Computed values

| formula | symmetry | case | method | volume per atom [Å^3/atom] | experiment |
|---|---|---|---|---|---|
| NiSb4Te7 | P-3m1 | at 6 GPa | rev-vdW-DF2 | 26.6 | - |
| Mo4Co2NiAg | Pmm2 | - | r²SCAN | 13.6 | - |
| monoclinic C$_6$H$_8$Cl$_2$N$_2$Pd | P2/c, no. 13 | ε$_{biax}$ = -1% in the (010) plane | r2SCAN+rVV10 | 10.9 | unstrained C6H8Cl2N2Pd (P2/c): volume 11.60 Å³/atom (296 K, diffraction) |
| rhombohedral Ag$_3$Ru$_4$ | R-3m, no. 166 | ε$_{biax}$ = -1% in the (0001) plane | PET-MAD-S 1.6 (machine-learned potential) | 14.8 | - |
| triclinic Pd$_2$Au$_8$InSn | P-1, no. 2 | ε$_{biax}$ = -2.25% in the (001) plane | r²SCAN | 17.6 | - |
| AgSbS16F6 | C2/c | at 1.5 GPa | rVV10 | 20.0 | AgSbS16F6 (C2/c) at ambient pressure: volume 21.92 Å³/atom (diffraction) |
| Al2Ga2S5Se | C2 | +1.5% biaxial strain in the (001) plane | GGA-PBEsol | 18.4 | - |
| rhombohedral Nb$_4$PbC$_2$ | R-3m, no. 166 | - | HSEsol | 15.0 | - |
| monoclinic In$_2$Ga$_3$P$_5$ | Cm, no. 8 | uniaxial strain ∥ [010]: -2.4% | GFN1-xTB (tight binding) | 23.4 | - |
| Al5PSb4 | I-4 | at 3 GPa | HSE | 26.1 | - |
| tetragonal CdHfN$_2$ | I4$_1$/amd, no. 141 | - | WC | 12.6 | - |
| NaLa2TaO6 | P21/c | -1% biaxial strain in the (001) plane | HSE | 13.8 | - |
| rhombohedral Sc$_2$GeCl$_2$ | R-3m, no. 166 | - | rev-vdW-DF2 | 22.1 | - |
| tetragonal AgHg$_2$GaTe$_4$ | I-42m, no. 121 | - | PET-OMat-S (machine-learned potential) | 34.3 | - |
| Ni2Co7 | Immm | -1% biaxial strain in the (100) plane | GGA-PBEsol | 10.3 | - |
| PtPdIr6Si4 | Pm | - | GGA-PBEsol | 13.5 | - |